DFT results

Compound	Space group	Case	Method	Remark	Result	experiment
Ba₂La₂O₂S₃	C2/m	-	DFT (r2SCAN)	-	lattice constant a 13.85 Å; lattice constant b 4.227 Å; lattice constant c 9.795 Å; density 4.804 g/cm³; mean distance to the nearest neighbour 2.518 Å; β of the conventional cell 124.8 °	-
In₃Ga₂AlAs₆	Pmm2	-	DFT-PBEsol	-	lowest optical phonon at the zone centre (negative if imaginary) 40.65 cm⁻¹; mean lattice thermal conductivity at 300 K 12.82 W/(m K); mean lattice thermal conductivity at 300 K with a single isotope of each element 12.86 W/(m K)	-
Sc₃Zn₂In	P4/mmm	-	DFT (r2SCAN)	-	resistivity times mean free path, ρλ (along c) 30.01 10⁻¹⁶ Ω m²	-
Ti2FeB6	R-3m	-	DFT-PBEsol	-	elastic constant C13 117.5 GPa; elastic constant C33 402.4 GPa; elastic constant C44 183.0 GPa; largest spin moment on one atom 1.865 μB; Poisson's ratio (Hill average) 0.185; longitudinal speed of sound in a polycrystal 10.28 km/s	-
Au₄Al₃	I4/mmm	-	PET-OMat-S (machine-learned potential)	without LO-TO splitting	highest zone-center phonon frequency 336 cm⁻¹	-
B₂NP	I-42d	-	SevenNet-l3i5 (machine-learned potential)	-	volume 8.5 Å³ per atom	-
WTiSe₃Te	P3m1	-3% biaxial strain in the (0001) plane	rev-vdW-DF2	-	volume 21.8 Å³ per atom	-
RuNiGe	P4/nmm	-	DFT-PBEsol	without LO-TO splitting	highest zone-center phonon frequency 286 cm⁻¹	-
MoPt2-type WPt₂	-	+3% biaxial strain in the (001) plane, other dimensions held	HSE12	-	density of states within about 0.2 eV of the Fermi level 0.395 states/eV per atom; mean Fermi velocity 7.371 10⁵ m/s; energy relative to the unstrained cell 60.60 meV/atom; mean in-plane stress, positive in tension 19.94 GPa	-
Mg₂IrAl₃	P6₃/mmc	-	PET-OMat-S (machine-learned potential)	-	volume 16.9 Å³ per atom	-
RbGeSbI₆	P312	-	DFT (r2SCAN)	-	hole mass (harmonic mean over directions) 3.411 m_e	-
HfS2	C2/m	-	GW (G0W0@r2SCAN)	-	calculated band gap 2.01 eV	HfS2 (C6): band gap 1.96 eV (indirect)
MnZnSi	P4/nmm	-	SevenNet-0 (machine-learned potential)	not the ground state	lowest optical phonon at the zone centre (negative if imaginary) 61.58 cm⁻¹	-
In₃AlO₆	P-6m2	-0.8% uniaxial strain along [11-20]	DFT (r2SCAN)	-	lowest optical phonon at the zone centre (negative if imaginary) 83.37 cm⁻¹	-
Zn₆SeTe₃S₂	C2	-	DFT (LDA)	-	calculated band gap 0.00 eV	-
gamma-tellurium dioxide	-	-2.4% uniaxial strain along [100]	DFT (r2SCAN)	-	lattice constant a 4.327 Å; lattice constant b 4.891 Å; lattice constant c 8.815 Å; density 5.683 g/cm³; mean distance to the nearest neighbour 1.876 Å; shortest distance from Te to its first shell of neighbours 1.858 Å	TeO2 (P212121): a = 4.343 Å (single crystal, 296 K, single-crystal X-ray diffraction, on the paper's own axes); unstrained TeO2 (paratellurite, P41212): density 5.9 g/cm³ (single crystal, 293 K)
Fe3Si	Fm-3m	-2.4% uniaxial strain along [001]	DFT-PBEsol	-	net magnetic moment 1.17 μB per atom	unstrained Fe3Si (D0_3, Fm-3m): saturation moment per atom 1.27 μB (6.5 K, bulk, prepared at 800 C)
Ca4AlAs	P4/mmm	-	DFT (r2SCAN)	-	density 2.256 g/cm³; mean distance to the nearest neighbour 3.151 Å; lattice constant a 5.169 Å; lattice constant c 7.225 Å; mean distance from the Al site to its 8 nearest neighbours 3.149 Å	-
Cs2ZnTiTe4	I-42m	-	DFT-PBEsol	doubtful	hole mass (harmonic mean over directions) 1.578 m_e	-
Ca₂Pb₃O₈	C2/m	-	DFT-PBEsol	-	elastic Debye temperature 306.8 K	-
Mg₄SbPN₆	Cm	-	DFT (r2SCAN)	-	mean electron effective mass 0.33 electron masses	-
Mg₂SiGeP₃Bi	P1	-	r2SCAN+SOC	-	volume 23.9 Å³ per atom	-
LuAu₄In	Cmmm	-	PET-OMat-S (machine-learned potential)	without LO-TO splitting	highest zone-center phonon frequency 133 cm⁻¹	-
PtCl3I	C2/m	-	HSE06+D3(BJ)	-	calculated band gap 1.27 eV	-
Y₃AsTe₂	P-3m1	-	hybrid DFT (HSE06)	-	elastic constant C33 99.28 GPa; elastic constant C44 58.64 GPa; Poisson's ratio (Hill average) 0.257; longitudinal speed of sound in a polycrystal 4.517 km/s; transverse speed of sound in a polycrystal 2.582 km/s; elastic Debye temperature 283.3 K	-
Ga₃Al₂Sb₅	I-4m2	-	r2SCAN+D3(BJ)+SOC	-	volume 28.7 Å³ per atom	-
CaZnRuSi₂	I-4m2	-	hybrid DFT (HSE06)	-	volume 16.8 Å³ per atom	-
hcp Zn	P63/mmc	started as hcp	MS1	-	volume 14.4 Å³ per atom	volume 15.21 Å³/atom (diffraction)
MoP	P-6m2	+3% biaxial strain in the (11-20) plane, other dimensions held	DFT-PBEsol	without LO-TO splitting	highest zone-center phonon frequency 376 cm⁻¹	unstrained MoP (P-6m2): highest zone-centre phonon 409 cm⁻¹ (single crystal, Raman at room temperature)
Au₃TaSe₄	P-43m	-	TASK	-	hole mass (harmonic mean over directions) 0.472 m_e	-
Rb₂PdTe₂	Immm	-	DFT (r2SCAN)	without LO-TO splitting	highest zone-center phonon frequency 191 cm⁻¹	-
Sc3CuO	Pm-3m	-	DFT-PBEsol	-	Drude plasma energy (mean over directions) 2.693 eV; resistivity times mean free path, ρλ (mean over directions) 16.36 10⁻¹⁶ Ω m²; Poisson's ratio (Hill average) 0.250; longitudinal speed of sound in a polycrystal 6.694 km/s; transverse speed of sound in a polycrystal 3.863 km/s; elastic Debye temperature 509.7 K	-